Simulation summary

Measurements on MgTe (P63mc) find a volume of 32.42 Å³/atom (diffraction).
Task: estimate the HSE06+D3 result for MgTe (P4/nmm).
Answer: volume 31 Å³/atom

Task: estimate the r²SCAN result for Zn2MgO3 (No. 139) (+1.5% (001) biaxial strain).
Answer: volume 10 Å³/atom

Q: What does LDA give for HfBaP2 (No. 166)?
A: The volume is 23 Å³/atom.

Q: What does r²SCAN+D3(BJ)-ATM give for GaHf2N (No. 166)?
A: The volume is 15 Å³/atom.

Q: What does HSE06 give for RbZnSbCl6 (P312)?
A: The volume is 32 Å³/atom.

Q: What does HSE06 give for ZnK2GeCl6 (No. 146)?
A: The volume is 34 Å³/atom.

As measured, unstrained InAs (F-43m) has a volume of 27.79 Å³/atom (diffraction).
Task: estimate the GFN1-xTB (tight binding) result for NaCl-type InAs (-3% strain applied along the [110] axis).
Answer: volume 19 Å³/atom

Task: estimate the AM05 result for Al2Ru4TaTi (No. 123).
Answer: volume 14 Å³/atom

Task: estimate the GGA-PBEsol result for SnSrBa2Se3S (No. 6).
Answer: volume 31 Å³/atom

Task: estimate the r²SCAN result for SnTlAgF6 (No. 149).
Answer: volume 19 Å³/atom

Task: estimate the r²SCAN result for CaTlCsBrI3 (No. 44).
Answer: volume 46 Å³/atom

Task: estimate the r²SCAN result for Al3InSc2N6 (No. 164) (+0.8% (0001) biaxial strain).
Answer: volume 10 Å³/atom